Computed values

[DFT (PBE)] α-NiS, (11-20) slab, 5.1 Å film: calculated band gap E_g = 0.00 eV; vs experiment: bulk NiS (hexagonal NiAs-type, low-temperature phase, P63/mmc): band gap 0.15 eV (single crystal, optical reflectivity)
[DFT (PBEsol)] chalcopyrite AgGaS2 (I-42d), (110) surface, 12.0 Å film: surface energy per unit area = 0.43 J m-2
[DFT (PBEsol)] SnSiO4 (P321): average volume per atom = 19.7 Å³/atom
[DFT (PBE)] BaSeO3 (P2_1/m, No. 11) (remark: doubtful: it includes the strain energy of another functional's geometry): enthalpy of formation = -1.90 eV/atom; vs experiment: formation enthalpy -1041 kJ/mol
[r2SCAN+D3(BJ)] BiSbSTe2 (R3m, No. 160), two-dimensional structure, 3 layers (remark: doubtful): E_vac − E_VBM = 4.77 eV
[HSE06@PBE] ZrO2 (P4_2/nmc, No. 137), (100) slab, 7.2 Å film: calculated band gap E_g = 5.40 eV; vs experiment: bulk ZrO2 (tetragonal, P42/nmc): band gap 5.8 eV
[DFT (PBEsol)] Zr2Si (I4/mcm, No. 140), (101) slab, 6.2 Å film: DOS near E_F (about ±0.2 eV) = 1.057 states/eV per atom
[HSE06@PBE] wurtzite GaP, (11-20) slab, 5.8 Å film: calculated band gap E_g = 1.81 eV; vs experiment: GaP (wurtzite, P63mc): band gap 2.13 eV (nanostructure, 4 K)
[DFT (PBEsol)] wurtzite InN (P6_3mc, No. 186), (11-20) slab, 5.4 Å film: calculated smallest valence-to-conduction band gap at the same k-point = 0.360 eV; vs experiment: bulk InN (P63mc): band gap 0.72 eV
[DFT (PBE)] Fe2PtNi (Pmmm), (110) surface, 8.6 Å film: avg. NN distance r_NN = 2.509 angstrom, slab thickness between the outermost nuclei = 6.487 angstrom, closest atom–atom distance = 2.460 angstrom
[optB88-vdW] Hf4Ti3IrSi8 (Pm, No. 6): calculated band gap E_g = 0.00 eV
[revPBE] Zr2AlN3 (I4/mmm, No. 139), (001) slab, 20.0 Å film (remark: doubtful: it includes the strain energy of another functional's geometry): surface energy per unit area = 1.54 J m-2